crystal  space group  case  theory  remark  result  measured
CsK4CuO2S  P4/mmm  -  GGA-PBEsol  -  electron band mass 0.68 m0  -
aluminium arsenide  P4$_2$/mnm  -3.6% uniaxial strain along [110]  GFN1-xTB (tight binding)  -  volume per atom 22.7 A^3/atom  unstrained AlAs (F-43m): volume = 22.67 Å³/atom (diffraction)
KAuH$_2$  Immm  -  vdW-DF-cx  -  lowest optical-branch frequency at the BZ center (negative for an imaginary mode) -56.83 cm⁻¹  -
ordered CaBr$_{0.5}$Cl$_{3.5}$  P1  -  PET-MAD-S 1.6 (machine-learned potential)  -  heat of formation -1.63 eV atom⁻¹  -
ordered Sn$_{0.2}$Si$_{0.8}$  Imma  -  r²SCAN  -  density of states N(E) averaged over approximately E$_F$ ± 0.2 eV 0.091 states/eV per atom; Voigt–Reuss–Hill shear modulus 50.19 GPa; Hill-averaged Young's modulus 125.0 GPa; Poisson's ratio (Hill) 0.246; empirically estimated Vickers hardness 7.579 GPa; speed of sound (longitudinal, polycrystalline) 6.623 km s⁻¹  -
strontium monoaluminate  P6$_3$22  -  MS2  doubtful  harmonic mean of the directional hole effective masses 2.058 m0  -
MgAs$_2$O$_6$  P$\bar{3}$1m  -  r²SCAN  doubtful  harmonic mean of the directional hole effective masses 3.153 m0  -
LaYMo$_2$B$_2$N$_2$  P4mm  -  GGA-PBEsol  -  lowest optical-branch frequency at the BZ center (negative for an imaginary mode) 117.8 cm⁻¹; e-ph resistivity at 300 K (I ∥ ab) 11.93 μΩ-cm; e-ph resistivity at 300 K (I ∥ c) 33.67 μΩ-cm; electron-phonon coupling constant λ 0.358; electron mean free path at 300 K 11.96 nm  -
Zr$_3$BC$_3$  P4/mmm  -  MS-B86bl  -  volume per atom 12.4 A^3/atom  -
Ag$_2$Zr$_2$Zn  I4/mmm  -  LDA  -  volume per atom 17.5 A^3/atom  -
Ti$_6$InSn  P$\bar{6}$m2  -  SCAN+rVV10  -  density of states N(E) averaged over approximately E$_F$ ± 0.2 eV 0.822 states/eV per atom  -
SrSiSn$_3$  Fmm2  -  PET-OMAD-S (machine-learned potential)  -  heat of formation -0.21 eV atom⁻¹  -
Pd$_3$Cu  Pmm2  -  EAM (force field)  -  bulk elastic modulus 176 GPa  -
InGaS2  Pmn21  -0.8% uniaxial strain along [010]  HSE06+BSE  -  refractive index at 589 nm including excitonic effects 3.258  -
In4Se3S  R3m  +2% biaxial strain in the (0001) plane  r2SCAN+D3(BJ)  without LO-TO splitting  top zone-centre optical mode 253 cm⁻¹  -
chalcopyrite magnesium silicon diphosphide  -  -  r²SCAN  -  cell length a 5.713 angstrom; c-axis length 10.18 angstrom; ρ$_{calc}$ 2.285 g/cm^3; ⟨d$_{NN}$⟩ 2.323 angstrom  a = 5.721 Å, density = 2.29 g/cm³ (chalcopyrite, from lattice constants)
VFe$_3$  Pm$\bar{3}$m  +1% uniaxial strain along [111]  SCAN  doubtful  net spin moment 1.19 Bohr magnetons per atom  -
MgAgCl$_3$  P$\bar{3}$1m  -  r2SCAN+D4  -  direction-averaged optical dielectric constant 3.216; mean long-wavelength refractive index 1.793; n$_e$ − n$_o$ -0.065  -
SnSeTe  P-3m1  on the lattice of PtSeTe  r2SCAN+rVV10  -  lowest optical-branch frequency at the BZ center (negative for an imaginary mode) 70.65 cm⁻¹  -
TaInS2  P-6m2  +2.4% uniaxial strain along [0001]  r²SCAN  doubtful: two programs disagree under PBEsol  intrinsic resistivity at 300 K 43.0 μΩ-cm  -
Na2RuBr6  R-3  -  OFR2  -  net spin moment 0.22 Bohr magnetons per atom  -
vanadium(IV) telluride  P$\bar{6}$m2  +2% biaxial strain in the (0001) plane, other dimensions held  r2SCAN+rVV10  -  net spin moment 0.33 Bohr magnetons per atom  -
BeZnSi$_2$Sb$_3$P  P1  -  r²SCAN  -  heat of formation -0.06 eV atom⁻¹  -
Cs$_2$O$_8$IBr  I$\bar{4}$m2  -  r2SCAN+D3(BJ)-ATM  -  lowest optical-branch frequency at the BZ center (negative for an imaginary mode) -44.89 cm⁻¹; direction-averaged optical dielectric constant 2.492; mean long-wavelength refractive index 1.579; n$_e$ − n$_o$ -0.008  -